First-principles data

WC gives Sc2FeAlO6 (C2/m) (remark: doubtful) a largest on-site spin moment of 2.151 μ_B.

PBEsol gives K2MgFeF6 (C2/m) a largest on-site spin moment of 3.547 μ_B.

r²SCAN predicts that SrCr2SnO6 (Amm2) has a largest on-site spin moment of 2.640 μ_B.

PBE gives IrCuF8 (Imm2) (uniaxial [100] strain of -2.25%, laterally clamped) a largest on-site spin moment of 1.176 μ_B.

HSEsol gives NaGdO2 (I41/amd) a largest on-site spin moment of 6.853 μ_B.

Experimentally, LaVO3 (distorted perovskite, Pnma) has an ordered moment of 1.3 μB (for V, neutron scattering). PBE gives perovskite LaVO3 (Pnma) (spins antiparallel between neighbouring (110) planes) a largest on-site spin moment of 1.484 μ_B and a relative energy vs. FM start of 58.02 meV per V atom.

PBE gives a sheet of MnBr2 (+0.5% biaxial strain in its plane) a largest on-site spin moment of 4.442 μ_B, an energy relative to the unstrained structure of 0.277 meV/atom and an avg. in-plane σ2D (tension > 0) of 0.201 N/m.

PBE gives EuAgBi (P63/mmc) (+1% isotropic strain within the (0001) plane) a largest on-site spin moment of 7.043 μ_B.